Simulation summary

crystal; symmetry; case; measured; functional; theoretical minimum direct band gap [eV]
MgHg₅S₃Se₃; Pm, #6; -; -; LAK; 0.217
Sn2Ge2SSe3; Pm; -; -; B3LYP; 2.037
PbCl2-type barium diiodide; -; ε_[100] = +2.25%, uniaxial; -; GW (G₀W₀@PBEsol); 5.022
ordered PbS₀.₅Se₀.₅; -; sheet; -; HSE06 hybrid DFT; 1.813
strontium nitride bromide; R3̄m, #166; -; -; HSE06@PBE; 2.970
WCrO₆; -; sheet; -; revTPSS; 1.313
GeSi3O8; Immm; -; -; PBE0@PBE; 6.279
alpha-beryllium dichloride; Ibam, #72; -; -; GW (G₀W₀@PBE); 9.435
Cd₄HgS₂Te₃; Cm, #8; (100) plane strained biaxially by +2%; -; HSE06@PBE; 0.749
RbKLa₂Se₄; C2/m, #12; -; -; DFT (PBE); 2.397
Ge3Si3N8; P-6; -0.75% biaxial strain in the (0001) plane; -; AM05; 3.279
MgZn₂O₃; P3m1, #156; P3m1 atomic arrangement with 17% mixed pairs; MgZn2O3 (alloy, P63mc): band gap 3.99 eV (film, optical transmission); DFT (PBEsol); 1.087